According to r2SCAN, rocksalt scandium monosulfide (+1.5% (111) biaxial strain) has a theoretical band gap of 0.00 eV. As measured, unstrained ScS (Fm-3m) has a band gap of 0 eV (metallic, no gap).

At the PBEsol level, tetragonal ordered ZnS$_{0.5}$Se$_{0.5}$ (P-4m2) shows a volume of 20.7 Å³/atom.

According to PBEsol+D3, trigonal SnSi$_{3}$C$_{2}$Ge$_{2}$ (P3m1) has a formation energy of 0.40 eV/atom.

According to r²SCAN+D3(BJ), trigonal In$_{8}$TeS$_{3}$Se$_{4}$ (P3m1) (-1% [1-100] uniaxial strain) has a mean transverse strain of 0.273 %.

According to PBE, rhombohedral ordered MgS$_{0.5}$Se$_{0.5}$ (R-3m) has an electron effective mass of 0.31 m_e.

At the PBE level, orthorhombic GaAlNP (Pmm2) shows a lowest optical phonon at the zone centre (negative if imaginary) of 148.0 cm⁻¹.

According to PBE+D3(BJ), orthorhombic Nb$_{2}$WMoSe$_{8}$ (Imm2) (+3% biaxial (010) strain at constant perpendicular cell length) (remark: doubtful) has a density of states within about 0.4 eV of the Fermi level of 0.400 states/eV per atom.

According to MACE-MPA-0 (machine-learned potential), rutile (titania) (+1% [001] uniaxial strain) (remark: without LO-TO splitting) has a highest zone-center phonon of 761 cm-1. In the lab, unstrained TiO2 (rutile, P42/mnm) shows a highest zone-centre phonon of 826 cm⁻¹ (single crystal, B2g mode).

According to PBEsol, orthorhombic InAlAsSb (Pmm2) (under an applied pressure of 2 GPa) has a lattice constant a of 5.310 Å, a lattice constant b of 5.379 Å, a lattice constant c of 3.079 Å, a density of 6.392 g/cm³ and a mean distance to the nearest neighbour of 2.753 Å.

At the SevenNet-0 (machine-learned potential) level, orthorhombic ordered Si$_{0.5}$Ge$_{0.5}$ (Imm2) shows an elastic Debye temperature of 348.0 K.

According to PET-OMat-S (machine-learned potential), hexagonal Zr$_{6}$FeTe$_{2}$ (P-62m) (+1.5% (0001) biaxial strain) has a volume of 21.6 Å³/atom.

At the r2SCAN level, cubic BaCaTi$_{2}$O$_{6}$ (Fm-3m) (constrained to the BaSrTi$_{2}$O$_{6}$ lattice) shows a Poisson's ratio (Hill average) of 0.232, a longitudinal speed of sound in a polycrystal of 8.064 km/s, a transverse speed of sound in a polycrystal of 4.762 km/s and an elastic Debye temperature of 679.6 K.